We ran GGA-PBEsol on La<sub>2</sub>ScInO<sub>6</sub> (lanthanum scandium indium oxide) in P2<sub>1</sub>/c, #14 (-2.4% equibiaxial strain in (001)) and found that its directional harmonic mean hole mass ⟨1/m<sub>h</sub>*⟩⁻¹ is 1.131 m_0, its strain energy is 13.59 meV/atom and its direction-averaged in-plane stress σ<sub>ip</sub> (positive for tension) is -6.769 GPa. When YBi<sub>2</sub> intermetallic in Cmce, #64 (lattice parameters set to LaBi<sub>2</sub> values) is calculated with GGA-PBE, the ⟨d<sub>NN</sub>⟩ is 3.223 Å and the average Y-site bond length (9 nearest neighbors) is 3.465 Å. We ran PBE+D3(BJ) on In<sub>3</sub>GaTe<sub>2</sub>Se<sub>2</sub> in P3m1, #156 and found that its E<sub>form</sub> is -0.3 eV atom⁻¹. When LaPtMnGe<sub>2</sub> (lanthanum platinum manganese germanide) in P4/nmm, #129 is calculated with GGA-PBE, the theoretical k-mesh bandgap (can be wider than the actual bandgap, values under 0.1 eV given as 0) is 0.00 eV. When In<sub>2</sub>GaP<sub>3</sub> (indium gallium phosphide) in I-4m2, #119 is calculated with r2SCAN meta-GGA (remark: without LO-TO splitting), the highest-frequency Γ mode without LO–TO splitting is 349 cm-1. Experimentally, PdSn4 (Ccce) has a = 6.442, b = 11.445, c = 6.389 Å (on the paper's own axes). We ran GGA-PBE on PdSn<sub>4</sub> intermetallic in Ccce, #68 and found that its lattice parameter along the a axis is 6.540 Å, its b-axis length is 11.67 Å, its cell length c is 6.530 Å, its crystallographic density D<sub>x</sub> is 7.749 g/cm³, its ⟨d<sub>NN</sub>⟩ is 2.826 Å and its minimum first-shell coordination distance d<sub>min</sub> of Pd is 2.826 Å. When the tungsten vanadium sulfide WVS4 in P-6m2, no. 187 ([0001]–[11-20] shear strain: +4.5%) is calculated with PBE+D3(BJ), the electronic DOS in a window of about ±0.2 eV centered on the Fermi energy is 0.300 states/eV per atom, the spin polarization around the Fermi energy is -38.61 %, the maximum site-projected spin moment is 0.675 μB, the strain energy is 1.825 meV/atom and the shear component of the stress tensor is 0.699 GPa. We ran WC on LaZn2 in P6/mmm and found that its electronic DOS in a window of about ±0.2 eV centered on the Fermi energy is 0.825 states/eV per atom and its ⟨v<sub>F</sub>⟩ is 4.035 10⁵ m/s. When Mg<sub>4</sub>SeTe<sub>3</sub> in P-4m2, #115 ((100) biaxial strain, ε<sub>∥</sub> = +1.5%, ε<sub>⊥</sub> = 0) is calculated with HSE06@PBE, the theoretical lowest direct bandgap is 2.841 eV. We ran GGA-PBEsol on HgCdSe<sub>2</sub> (mercury cadmium selenide) in P3m1, #156 and found that its volume is 29 Å3/atom. When Fe<sub>6</sub>PtPd intermetallic in P4/mmm, #123 is calculated with EAM (force field) (remark: without LO-TO splitting), the highest-frequency Γ mode without LO–TO splitting is 254 cm-1. We ran WC on AgO (silver oxide) in P4<sub>2</sub>/mmc, #131 and found that its electronic DOS in a window of about ±0.2 eV centered on the Fermi energy is 0.440 states/eV per atom and its ⟨v<sub>F</sub>⟩ is 3.594 10⁵ m/s. We ran PET-OMAD-S (machine-learned potential) on Nb4AsP3 in C2 (+0.5% biaxial strain in the (001) plane) and found that its volume is 16 Å3/atom. When TaPbCSn in P3m1, #156 is calculated with rev-vdW-DF2, the theoretical band gap is 0.0 eV. When a sheet of HfZrSe<sub>4</sub> (hafnium zirconium selenide) is calculated with GGA-PBE, the directional harmonic mean hole mass ⟨1/m<sub>h</sub>*⟩⁻¹ is 0.171 m_0. In the lab, Ge2Sb2SeTe4 (alloy, R-3m) shows a band gap of 0.59 eV (film, FTIR reflectance and ellipsometry). When Ge<sub>2</sub>Sb<sub>2</sub>SeTe<sub>4</sub> in Cm, #8 is calculated with HSE06 hybrid DFT, the theoretical lowest direct bandgap is 0.393 eV. Experiment gives ZnS (P63mc) a band gap of 3.83 eV (8H). We ran PBE+D3 on 8H-ZnS and found that its theoretical band gap is 2.1 eV. When 4H-SiC (+1% axial strain in the [11-20] direction) is calculated with Tersoff (force field), the lowest ω<sub>opt</sub>(Γ) (< 0 if imaginary) is 213.8 cm-1. When Pt<sub>6</sub>GeSi<sub>2</sub> in P31m, #157 (at a pressure of 8 GPa) is calculated with MS2, the volume is 14 Å3/atom. We ran GGA-PBEsol on KTlCl2 in P-3m1 and found that its theoretical lowest direct bandgap is 3.540 eV. We ran GGA-PBEsol on AgInSTe in I2<sub>1</sub>2<sub>1</sub>2<sub>1</sub>, #24 (under uniaxial strain of -2.25% in the [010] direction, other dimensions fixed) and found that its strain energy is 3.079 meV/atom and its axial stress under uniaxial loading (tensile positive) is -1.543 GPa. Experimentally, CoFe (Pm-3m) has an ordered moment of 3.05 μB (ordered CsCl type, for Fe, approximate). When CoFe in Pm-3m is calculated with WC, the electronic DOS in a window of about ±0.2 eV centered on the Fermi energy is 0.757 states/eV per atom, the spin polarization around the Fermi energy is -64.03 % and the maximum site-projected spin moment is 2.706 μB. We ran r2SCAN meta-GGA on CdZn<sub>4</sub>O<sub>5</sub> (cadmium zinc oxide) in R3m, #160 and found that its theoretical band gap is 0.5 eV. We ran GGA-PBE on WCu<sub>5</sub> intermetallic in R-3c, #167 and found that its volume is 13 Å3/atom. When Al<sub>4</sub>SbPAs<sub>2</sub> in Pm, #6 (-3% equibiaxial strain in (001)) is calculated with PET-OMat-S (machine-learned potential), the strain energy is 20.32 meV/atom and the direction-averaged in-plane stress σ<sub>ip</sub> (positive for tension) is -4.629 GPa. When TaVO5 in Cmmm (on the lattice of TaNbO5) is calculated with GGA-PBEsol, the theoretical band gap is 0.0 eV. When HfZrN<sub>2</sub> (hafnium zirconium nitride) in P4/mmm, #123 (ordered, space group P4/mmm, 22% unlike pairs) is calculated with PET-OMat-S (machine-learned potential), the bulk modulus is 246 GPa. When Ba<sub>2</sub>TiPbO<sub>6</sub> (barium titanium lead oxide) in Amm2, #38 (-0.75% equibiaxial strain in (001)) is calculated with GGA-PBE, the strain energy is 1.321 meV/atom and the direction-averaged in-plane stress σ<sub>ip</sub> (positive for tension) is -1.748 GPa. We ran GGA-PBEsol on CdHg<sub>2</sub>Te<sub>3</sub> (cadmium mercury telluride) in P3m1, #156 (remark: doubtful) and found that its crystallographic density D<sub>x</sub> is 7.157 g/cm³. We ran rev-vdW-DF2 on Ni<sub>2</sub>OSI<sub>2</sub> in Pmm2, #25 (+1.2% shear, axes [010] and [001]) and found that its ⟨d<sub>NN</sub>⟩ is 2.349 Å, its minimum first-shell coordination distance d<sub>min</sub> of S is 2.243 Å and its longest S–X distance (X = first-shell neighbor) is 2.352 Å. We ran GGA-PBEsol on Cr<sub>2</sub>CN in P4/mmm, #123 (remark: not the ground state) and found that its electronic DOS in a window of about ±0.2 eV centered on the Fermi energy is 0.720 states/eV per atom, its ⟨v<sub>F</sub>⟩ is 2.556 10⁵ m/s, its spin polarization around the Fermi energy is 27.36 % and its maximum site-projected spin moment is 1.891 μB. We ran GGA-PBE on Ga<sub>2</sub>CS in R3m, #160 and found that its directional harmonic mean hole mass ⟨1/m<sub>h</sub>*⟩⁻¹ is 0.288 m_0, its Voigt–Reuss–Hill shear modulus is 49.58 GPa, its VRH-averaged elastic modulus E is 121.9 GPa, its stiffness matrix element C11 is 202.1 GPa and its stiffness matrix element C12 is 52.70 GPa.